First-principles data

## Sr3Ga3SbSi2O14 (space group #150)
r²SCAN results
pressure derivative of the band gap: 60.9 meV/GPa
calculated volume deformation potential of the band gap aV: -6.71 eV
calculated dE_g^dir/d ln V: -6.14 eV
bulk modulus B: 110 GPa

## Ge5Te4Se (space group C2/m)
r2SCAN+rVV10 results
pressure derivative of the band gap: -76.0 meV/GPa
calculated volume deformation potential of the band gap aV: 4.30 eV
calculated dE_g^dir/d ln V: 4.30 eV
bulk modulus B: 56.6 GPa
expt.: Ge5Te4Se (alloy, R3m): bulk modulus = 45 GPa (synchrotron powder XRD in a diamond anvil cell)

## La4Cu3MoO12 (space group #11)
r²SCAN results
pressure derivative of the band gap: -1.4 meV/GPa
calculated volume deformation potential of the band gap aV: 0.16 eV
calculated dE_g^dir/d ln V: 0.16 eV
volume scaling exponent of the magnetic moment: 0.18
bulk modulus B: 115 GPa

## SrCa2BN3 (space group #123)
r²SCAN results
pressure derivative of the band gap: -9.0 meV/GPa
calculated volume deformation potential of the band gap aV: 0.72 eV
calculated dE_g^dir/d ln V: 0.69 eV
bulk modulus B: 80.5 GPa

## Rb2NaRhF6 (space group #225)
r²SCAN results
pressure derivative of the band gap: 25.0 meV/GPa
calculated volume deformation potential of the band gap aV: -1.22 eV
calculated dE_g^dir/d ln V: -1.22 eV
bulk modulus B: 49.1 GPa

## Tl2MnSnTe4 (space group #121)
r2SCAN+rVV10 results
pressure derivative of the band gap: -167 meV/GPa
calculated volume deformation potential of the band gap aV: 4.45 eV
calculated dE_g^dir/d ln V: 3.28 eV
volume scaling exponent of the magnetic moment: 0.07
bulk modulus B: 26.7 GPa

## SrCa2ZnF8 (space group #10)
r²SCAN results
pressure derivative of the band gap: 45.3 meV/GPa
calculated volume deformation potential of the band gap aV: -3.81 eV
calculated dE_g^dir/d ln V: -3.33 eV
bulk modulus B: 84.0 GPa

## Sr5Ta4O15 (space group #164)
r²SCAN results
pressure derivative of the band gap: -8.8 meV/GPa
calculated volume deformation potential of the band gap aV: 1.20 eV
calculated dE_g^dir/d ln V: 1.52 eV
bulk modulus B: 136 GPa

## half-Heusler HoPtSb
r²SCAN results
remark: 4f levels left out
pressure derivative of the band gap: 72.3 meV/GPa
calculated volume deformation potential of the band gap aV: -8.08 eV
calculated dE_g^dir/d ln V: -8.08 eV
bulk modulus B: 112 GPa

## CeI2F (space group #194)
r2SCAN+rVV10 results
pressure derivative of the band gap: -11.5 meV/GPa
calculated volume deformation potential of the band gap aV: 0.26 eV
calculated dE_g^dir/d ln V: 0.26 eV
volume scaling exponent of the magnetic moment: 0.03
bulk modulus B: 22.4 GPa

## La3RhO6 (space group #148)
r²SCAN results
pressure derivative of the band gap: -40.2 meV/GPa
calculated volume deformation potential of the band gap aV: 4.82 eV
calculated dE_g^dir/d ln V: 4.97 eV
bulk modulus B: 120 GPa

## C13H14Cl2SiZr (space group #2)
r2SCAN+rVV10 results
pressure derivative of the band gap: -102 meV/GPa
calculated volume deformation potential of the band gap aV: 1.24 eV
calculated dE_g^dir/d ln V: 1.15 eV
bulk modulus B: 12.1 GPa